Simulation summary

r²SCAN+rVV10 predicts that elpasolite cesium lithium lanthanum chloride [Fm-3m] has a total magnetic moment per atom of 0.0 Bohr magnetons per atom.

As measured, AgCd2GaSe4 (Pmn21) has a band gap of 1.7 eV (293 K, optical absorption edge). r²SCAN+rVV10 gives AgCd2GaSe4 [I-42m] a calculated min. direct gap of 0.88 eV.

DFT-r2SCAN predicts that tetragonal Cu2Ge2Mg [I4/mmm] has a bulk elastic modulus of 94 GPa.

DD-r²SCANH with spin-orbit coupling predicts that InGaN2 [Pna21] has an E_g^dir − E_g (DD-r2SCANH) of 0.00 eV.

r²SCAN+rVV10 gives Ba3Lu4O9 [R32] a total magnetic moment per atom of 0.0 Bohr magnetons per atom.

r²SCAN, against HSE06's band edges predicts that P on S's site in AgHg2BS4 [Pmn21] has a donor ionization energy ΔE_D from the conduction band edge of 0.84 eV, an acceptor level position above E_v of 0.81 eV and a deepest defect level measured from the nearest band edge of 0.81 eV.

DFT-r2SCAN predicts that cubic AuP27Zr26 [Fm-3m] has a total magnetic moment per atom of 0.0 Bohr magnetons per atom.

DFT-r2SCAN predicts that triclinic Ag7F48GaK24 [P-1] (remark: the magnetic order is undecided) has a maximum local magnetic moment of 0.96 Bohr magnetons, a spontaneous magnetization of 0.05 T and a FM stabilisation energy against the most favourable competing order of -1 meV per magnetic atom.